Computed values

compound; space group; system; theory; remark; result; measured
trigonal Mo4S5Se3; P3m1, No. 156; Bi_Mo (site 1 of 4), 1 in 12; PBE+D3(BJ); -; "lattice parameter along the a axis 3.254 Å; unit-cell edge length c 24.52 Å; average nearest-neighbor distance at the 6-coordinate dopant site 2.753 Å; volume change per atom 3.183 %"; -
rhombohedral In2Ni3S2; R-3m, No. 166; Ni_In^{0} (6-fold site), 28-atom cell; DFT-PBE; -; "mean density of states in a window of roughly ±0.4 eV centred on EF 0.588 states/eV per atom; spin polarization ratio near the Fermi energy -15.61 %; total spin magnetic moment of the cell 0.848 μB; highest spin magnetic moment among all atomic sites 0.899 μB"; -
monoclinic Al4N2SbP; Pm, No. 6; -; MACE-MPA-0 (machine-learned potential); -; mean atomic volume 16.4 Å³/atom; -
orthorhombic Al2GaAsSb2; Imm2, No. 44; (010) facet, 19.1 Å film; DFT-r2SCAN; -; CBM depth below vacuum 4.24 eV; -
monoclinic AlGaAs2; C2, No. 5; -; DFT-PBE; -; mean atomic volume 23.8 Å³/atom; -
β-Si3N4; -; S_N (site 1 of 2), 1 in 16; DFT-PBEsol; -; energy of substitution 5.50 eV; -
rhombohedral Sb2Se3; -; two-dimensional (2D) nanosheet, 2 layers; r2SCAN+D3(BJ); -; valence band maximum below the vacuum level 5.34 eV; Sb2Se3 (orthorhombic, Pbnm setting, Pnma): ionisation energy 5.13 eV ((100) face, XPS valence band edge and secondary electron cut-off)
rhombohedral InSe; R3m, No. 160; two-dimensional (2D) nanosheet, 2 layers; PBE+D3(BJ); -; CBM depth below vacuum 4.55 eV; InSe (layered, R3m): electron affinity 4.45 eV (few layers)
orthorhombic VGeSi; F222, No. 22; (110) facet, 6.1 Å film; DFT-PBE; -; vacuum work function 4.50 eV; -
beta-MnO2; -; (100) facet, 8.9 Å film; DFT-PBEsol; not the ground state; vacuum work function 6.89 eV; MnO2 (β, P42/mnm): work function 5.38 eV (pyrolytic, high vacuum after heat treatment)
monoclinic AlIn4P5; Cm, No. 8; V_P^{0} (site 1 of 5), 30-atom cell, from the pure elements; SevenNet-l3i5 (machine-learned potential); -; E_f 2.01 eV; -
hexagonal Mn2SbBi; P-6m2, No. 187; -; PW91; -; "mean density of states in a window of roughly ±0.2 eV centred on EF 0.532 states/eV per atom; spin polarization ratio near the Fermi energy 2.15 %; highest spin magnetic moment among all atomic sites 3.365 μB"; -
Sc4InN5; R-3m; neutral In-on-Sc antisite (site 2 of 2), 30-atom cell; DFT-HSE06; -; "calculated widest gap in the density of states around EF 1.939 eV; calculated highest occupied to lowest unoccupied eigenvalue gap 1.939 eV"; -
AgGaSeTe; P3m1; (11-20) surface, 3.8 Å film; DFT-PBE; doubtful: the cells may differ in a second way, such as a distortion that only some of them made, so their differences needn't come from the stated change; CBM depth below vacuum 3.92 eV; -
laurionite-type HPbOBr; -; (100) facet, 7.3 Å film; DFT-r2SCAN; -; calculated VBM–CBM gap 3.33 eV; -
SnGe15; P3m1; neutral Ge vacancy (site 4 of 15), 48-atom cell; DFT-PBEsol; doubtful: the moment doesn't fit the electron count, so bands are partly filled on this k-mesh; "total spin magnetic moment of the cell 0.540 μB; highest spin magnetic moment among all atomic sites 0.032 μB"; -